First-principles data

PBE predicts that Ge<sub>3</sub>Si<sub>3</sub>N<sub>8</sub> (space group Cc, #9) has a minimum distance from Ge to its nearest neighbors of 1.815 Å and a largest Ge–ligand distance in the first coordination shell of 1.883 Å.
MACE-MPA-0 (machine-learned potential) predicts that In6NAs5 (space group P3m1) has a lowest zone-centre optic mode frequency (negative when imaginary) of 25.45 1/cm.
PBEsol gives Pb<sub>3</sub>C<sub>2</sub>Ge (space group Cmc2<sub>1</sub>, #36) (P = 2 GPa) a largest C–ligand distance in the first coordination shell of 2.341 Å and a volume strain ε<sub>V</sub> of -2.883 %.
PBE predicts that YSi<sub>2</sub>TaO<sub>8</sub> (space group I-4m2, #119) (remark: without LO-TO splitting) has a maximum zone-center phonon frequency (no LO-TO splitting) of 1024 1/cm.
PBEsol gives GaAlN2 (space group Pmn21) a conduction-band effective mass of 0.24 m_e.
PBEsol gives Ru<sub>3</sub>Ir<sub>2</sub>Co (space group P-3m1, #164) an average volume per atom of 13.2 Å^3/atom.
SevenNet-0 (machine-learned potential) gives CuBiO<sub>3</sub> (space group R-3c, #167) a shear modulus (VRH average) of 31.56 GPa, an E<sub>VRH</sub> of 84.98 GPa, a C<sub>11</sub> of 165.5 GPa, a C<sub>12</sub> of 108.3 GPa, a C<sub>13</sub> of 69.74 GPa and a C<sub>33</sub> of 85.83 GPa.
PET-OMAD-S (machine-learned potential) predicts that HfTaN<sub>2</sub> (space group P-6m2, #187) (ε_[0001] = +0.5%, uniaxial) has an average volume per atom of 10.9 Å^3/atom.
CHGNet 0.3.0 (machine-learned potential) predicts that aluminum arsenide (AlAs) (biaxially strained by +1.6% in the (110) plane, cell otherwise fixed) has a strain energy per atom of 4.914 meV atom⁻¹ and an average in-plane stress (tensile positive) of 2.046 GPa.
PBE+D3(BJ) gives WMoS<sub>4</sub> (space group P-6m2, #187) a lowest zone-centre optic mode frequency (negative when imaginary) of 33.85 1/cm.
PBE gives RuCoTiSi<sub>6</sub> (space group Imm2, #44) a crystallographic density D<sub>x</sub> of 4.784 g/cc and a length of lattice vector a of 3.699 Å.
PBE predicts that Ga<sub>3</sub>As<sub>2</sub>N (space group Cc, #9) has an average volume per atom of 19.3 Å^3/atom.
PBEsol gives Ba<sub>2</sub>LaTaO<sub>6</sub> (space group Pmm2, #25) a lowest zone-centre optic mode frequency (negative when imaginary) of 32.35 1/cm, a mean high-frequency relative permittivity of 4.215 and a zero-frequency electronic refractive index (directional average) of 2.053.
PBEsol predicts that SrPbZr<sub>2</sub>O<sub>6</sub> (space group I-42m, #121) (+3% strain along [100], no Poisson relaxation) has a conduction-band effective mass of 0.47 m_e.
SevenNet-0 (machine-learned potential) gives zinc telluride (ZnTe) (space group P6<sub>4</sub>22, #181) an average volume per atom of 26.7 Å^3/atom. When ZnTe (F-43m) is measured, the volume is 28.22 Å³/atom (diffraction).
PBE+D3(BJ) predicts that VMoSe<sub>3</sub>Te (space group P3m1, #156) has a crystallographic density D<sub>x</sub> of 6.889 g/cc, a mean distance to the closest neighbouring atom of 2.537 Å, a length of lattice vector a of 3.342 Å, a c of 25.49 Å and a ⟨d⟩ from the V site to its 6 NNs of 2.531 Å.
PBE+D3(BJ) gives In<sub>2</sub>Ga<sub>2</sub>N<sub>3</sub>As (space group P3m1, #156) (P = 3 GPa) an average volume per atom of 15.6 Å^3/atom.
GFN1-xTB (tight binding) gives CaF2-type cobalt disilicide ((001) in-plane biaxial strain of -1%) an average volume per atom of 13.6 Å^3/atom. Experiment gives unstrained CoSi2 (Fm-3m) a volume of 12.87 Å³/atom (diffraction).
SevenNet-l3i5 (machine-learned potential) predicts that ZrWMo2N4 (space group P-3m1) has a C<sub>44</sub> of 101.3 GPa, a ν<sub>VRH</sub> of 0.385, a longitudinal sound velocity v<sub>l</sub> (polycrystalline) of 7.228 km s⁻¹, a S-wave velocity of the polycrystalline material of 3.123 km s⁻¹ and a Debye temperature from elastic wave velocities of 475.0 K.
LDA gives SnCdSe<sub>2</sub> (space group R3m, #160) a calculated E<sub>gap</sub> of 0.47 eV.
PBEsol predicts that GeBi<sub>2</sub>S<sub>2</sub>Te<sub>2</sub> (space group I-4m2, #119) has a crystallographic density D<sub>x</sub> of 7.081 g/cc, a mean distance to the closest neighbouring atom of 2.804 Å, a length of lattice vector a of 5.907 Å, a c of 10.89 Å and a ⟨d⟩ from the Bi site to its 6 NNs of 2.969 Å.
r²SCAN predicts that MnNi<sub>2</sub>Sn<sub>3</sub>O<sub>9</sub> (space group C2/c, #15) has a highest spin moment of any atom of 4.420 Bohr magnetons.
PBE predicts that InAuH<sub>2</sub>O<sub>4</sub> (space group Pm, #6) has a heat of formation of -0.76 eV per atom.
GLLB-SC predicts that vacancy-ordered double perovskite cesium tellurium chloride (ε_[110] = -1.5%, uniaxial) has a calculated E<sub>gap</sub> of 4.07 eV. Experimentally, unstrained Cs2TeCl6 (Fm-3m) has an optical gap of 2.51 eV (powder, optical absorption edge).
PBEsol predicts that Rb<sub>2</sub>LiInCl<sub>6</sub> (space group P4/mmm, #123) (fixed Cs<sub>2</sub>LiInCl<sub>6</sub> cell) has a compression modulus of 18 GPa.
PBEsol gives Li<sub>2</sub>MnO<sub>2</sub>F (space group Cc, #9) ((001) in-plane biaxial strain of +2%) a length of lattice vector a of 5.164 Å, a b-axis length of 8.916 Å, a c of 5.033 Å, a crystallographic density D<sub>x</sub> of 3.686 g/cc, a mean distance to the closest neighbouring atom of 1.949 Å and a minimum distance from O to its nearest neighbors of 1.899 Å.
rev-vdW-DF2 gives titanium ditelluride (TiTe<sub>2</sub>) (space group P6<sub>3</sub>/mmc, #194) an average volume per atom of 27.4 Å^3/atom. Measurements on TiTe2 (P-3m1) find a volume of 26.76 Å³/atom (diffraction).
r²SCAN+rVV10 predicts that Mn2P2S3Se3 (space group R3) has a conduction-band effective mass of 0.93 m_e.
GW (G₀W₀@PBEsol) predicts that ScAlN<sub>2</sub> (space group P3m1, #156) (ε_[11-20] = -1.2%, uniaxial) has a calculated minimum direct band gap of 4.588 eV.
PBE predicts that monoclinic potassium chromium trifluoride has a total magnetic moment per atom of 0.80 μB per atom.
r²SCAN gives Ba<sub>3</sub>SrH<sub>6</sub>N<sub>2</sub>Se<sub>12</sub> (space group P-6, #174) (P = 4 GPa) a length of lattice vector a of 8.256 Å, a c of 8.678 Å, a crystallographic density D<sub>x</sub> of 4.801 g/cc, a mean distance to the closest neighbouring atom of 1.882 Å, a minimum distance from Ba to its nearest neighbors of 3.232 Å and a largest Ba–ligand distance in the first coordination shell of 3.689 Å.
r²SCAN gives half-Heusler CoMnSb a total magnetic moment per atom of 1.02 μB per atom. In the lab, it shows a saturation moment per atom of 1.4 μB (C1b).